First-principles data

## RuNbB3 (Cmcm, no. 63)
r2SCAN results
remark: the magnetic order is undecided
magnetic moment per atom: 0.00 μB/atom

## antiperovskite PbSr3O
RPBE results
remark: +4.97 eV on another face
RPBE adsorption energy difference E_ads(C) − E_ads(O): 5.19 eV

## neodymium disilicate (P21/c, no. 14)
r2SCAN results
remark: without LO-TO splitting
maximum zone-center phonon frequency (no LO-TO splitting): 1033 cm-1

## 2H-NbLiS2
r²SCANh results
V/N: 15.7 Å³/atom
expt.: volume 15.49 Å³/atom (diffraction)

## CuBC4N4 (P-43m), Ge on N's site
the study of a defect (r²SCAN, against HSE06's band edges) results
defect formation energy at mid-gap under the most favorable growth conditions: 4.74 eV

## CoSnF6 (R-3)
r²SCAN+U results
V/N: 13.4 Å³/atom
expt.: volume 13.65 Å³/atom (diffraction)

## yttrium pyrogermanate (P41212, no. 92), carriers: electrons
HSE06 with spin-orbit coupling where it matters, at 300 K results
electron density-of-states effective mass (HSE06): 0.46 m0

## Nb3Rh (Pm-3n), (310) surface
r²SCAN+rVV10 results
work function: 4.10 eV

## (100)-oriented Pt3NbTa2 surface (Pmma, no. 51)
r2SCAN results
remark: on the NbPt side of (100), O next to Nb, H to Nb and Pt
H2O dissociation barrier relative to the adsorbed molecule at the r2SCAN level: 0.10 eV
transition-state (TS) energy for H2O splitting at the r2SCAN level: -0.808 eV

## cubic strontium fluoride
r²SCAN+U+rVV10 results
magnetic moment per atom: 0.00 μB/atom

## Pb2P2Se6 (P21/c)
r²SCAN+rVV10 results
incompressibility: 36 GPa

## SbTeSe (C2/m)
r²SCAN+D4 results
mass density: 5.90 g/cm³
energy above the lowest-energy combination of other phases: 48 meV/atom

## Th5As4Se (Immm), (105) surface
r²SCAN+rVV10 results
surface energy σ: 1.04 J/m2

## GaLi4Ge (Amm2, no. 38)
r2SCAN results
incompressibility: 38 GPa

## Mg2BiO4 (Fd-3m, no. 227)
r2SCAN results
shear modulus: 44 GPa
modulus of elasticity: 119 GPa

## CoLu8Ge3O20 (P1, no. 1)
r2SCAN results
max. atomic moment: 2.95 μ_B
saturation magnetization: 0.00 T
energy gain of the FM state over the most stable alternative spin configuration: -3 meV per magnetic atom